First-principles data

rhombohedral GaAl2B2N5 [No. 160] (ordering with R3m symmetry, 0% of pairs unlike) was studied in SevenNet-l3i5 (machine-learned potential), where its volume equals 9.0 Å³/atom.
tetragonal Cs2Sn2Cl3I3 [No. 115] was studied in DFT-PBE, where its formation energy equals -1.23 eV/atom.
monoclinic TiWN [No. 8] (-2.25% biaxial (001) strain at constant perpendicular cell length) was studied in DFT (r2SCAN), where its density of states within about 0.2 eV of the Fermi level equals 0.318 states/eV per atom, its energy relative to the unstrained cell equals 27.17 meV/atom and its mean in-plane stress, positive in tension equals -16.60 GPa.
1T-hafnium diselenide [No. 164] (+1% equibiaxial strain in (0001)) was studied in r2SCAN+rVV10, where its theoretical smallest direct gap equals 1.714 eV. Experiment gives unstrained HfSe2 (1T, P-3m1) a smallest direct gap of 2.02 eV (reflectivity).
Cs4GaTaCl12 [R-3m] was studied in SevenNet-0 (machine-learned potential), where its volume equals 35.3 Å³/atom.
monoclinic BaTaNb2O6 [No. 8] was studied in DFT (LDA), where its lattice constant a equals 7.305 Å, its lattice constant b equals 11.79 Å, its lattice constant c equals 2.944 Å, its density equals 7.857 g/cm³, its mean distance to the nearest neighbour equals 2.058 Å and its β of the conventional cell equals 90.12 °.
orthorhombic Cr3Nb2WN6 [No. 65] was studied in DFT-PBEsol, where its density equals 8.828 g/cm³, its mean distance to the nearest neighbour equals 2.103 Å, its lattice constant a equals 4.264 Å, its lattice constant b equals 12.79 Å, its lattice constant c equals 4.205 Å and its mean distance from the Cr site to its 6 nearest neighbours equals 2.122 Å.
Within PET-OMat-S (machine-learned potential), monoclinic In6As5Sb [No. 8] is found to have a bulk modulus of 45 GPa.